crystal & space group & system & method & remark & calculated VBM–CBM gap [eV] & measured \\
\hline
MnC18N5H16O4 & P-1, triclinic & +4.5% uniaxial strain parallel to [001] & HSE06 & - & 2.82 & - \\
Ba1 C6 Ta4 & P4/mmm, tetragonal & - & HSE06 & - & 0.00 & - \\
Cd3 Mn1 S3 Se1 & P4/mmm, tetragonal & - & PBEsol & not the ground state & 0.00 & - \\
Cl6 Hg1 Na2 Sn1 & R3, rhombohedral & - & HSE06 & - & 2.44 & - \\
Cl1 Cr1 S1 & Pmmn, orthorhombic & - & GW (G₀W₀@HSE06) & doubtful & 2.73 & - \\
C22H18N2O2S4 & P21/c & at 2 GPa & r²SCAN+D3(BJ) & - & 1.36 & - \\
Cd1 Pb4 S2 Te3 & Cm, monoclinic & - & HSEsol & - & 0.84 & - \\
Al7 Ti1 & Fm-3m, cubic & under biaxial strain of +2% in the (001) plane & PBEsol & - & 0.00 & - \\
Ni1 Zn7 & Fm-3m, cubic & -3.6% biaxial strain parallel to (111), zero out-of-plane strain & LDA & - & 0.00 & - \\
Ag4 Hg2 S3 Se1 Sn2 Te4 & Cm, monoclinic & - & HSE06 & - & 0.30 & - \\
Ba1 Ge1 Li2 S4 & P-42c, tetragonal & - & HSE06 & - & 2.33 & Ba1 Ge1 Li2 S4 (I-42m): band gap 3.66 eV (powder) \\
He & P6_3/mmc, hexagonal & - & RS-DDH & - & 26.25 & - \\
C4H6N4O3S2 & P-1, triclinic & pressure: 2 GPa & DD-r²SCANH & - & 5.77 & - \\
Nb4MoGe3 & I4/mcm & - & optPBE-vdW & - & 0.00 & - \\
BaCa2Sn & Cmcm & - & HSE06 & - & 0.00 & - \\
Ba1 La1 P2 Pd2 & P-3m1, trigonal & under biaxial strain of -3.6% in the (0001) plane & PBEsol+DMFT & - & 0.00 & - \\
S7 Te1 W3 Zr1 & P3m1, trigonal & pressure: 2 GPa & GFN1-xTB (tight binding) & - & 0.17 & - \\
Ga1 O3 Sc1 & Pmn2_1, orthorhombic & - & evGW@r²SCAN & - & 5.95 & - \\
Hf4CB & I41md & - & MS0 & - & 0.00 & - \\
Ag1 Au2 Cu1 In2 & P3m1, trigonal & - & sX-LDA & - & 0.00 & - \\
Cs1 Nb1 S4 Tl2 & I-42m, tetragonal & - & HSE06 & - & 3.44 & - \\
As1 Ga2 In3 P4 & I-4m2, tetragonal & pressure: 6 GPa & vdW-DF-cx & - & 1.04 & - \\
Na2 Sb2 Th1 & P-3m1, trigonal & applied [1-100]–[11-20] shear of +0.75% & HISS & - & 1.29 & - \\
Cu1 In1 O6 Sn2 & R3, rhombohedral & -1% uniaxial strain parallel to [11-20] & vdW-DF-cx & - & 0.00 & - \\
Bi4 Li1 Pt3 Sr2 & P-4m2, tetragonal & - & HSE06 & - & 0.00 & - \\
Al6 Ca1 Sc1 & P4/mmm, tetragonal & under biaxial strain of +3% in the (001) plane & HSE06 & - & 0.00 & - \\
C1 I2 Sc2 & P-3m1, trigonal & under biaxial strain of -1% in the (0001) plane & rev-vdW-DF2 & - & 0.00 & - \\
Lu2 Mg1 Se6 Si1 & R-3, rhombohedral & - & r²SCAN+D3(BJ) & - & 1.04 & - \\
Ge2 Pb1 Si5 & Pmm2, orthorhombic & +2.4% strain along [001], no Poisson relaxation & HSE06 & - & 0.35 & - \\
As3 Ba2 Pd3 & Immm, orthorhombic & - & r2SCAN & - & 0.00 & - \\
Ca1 Cu2 O4 Sr1 & I4/mmm, tetragonal & - & HSE12 & - & 0.00 & - \\
Pd2 Se3 & Cmcm, orthorhombic & - & B3PW91 & - & 1.37 & - \\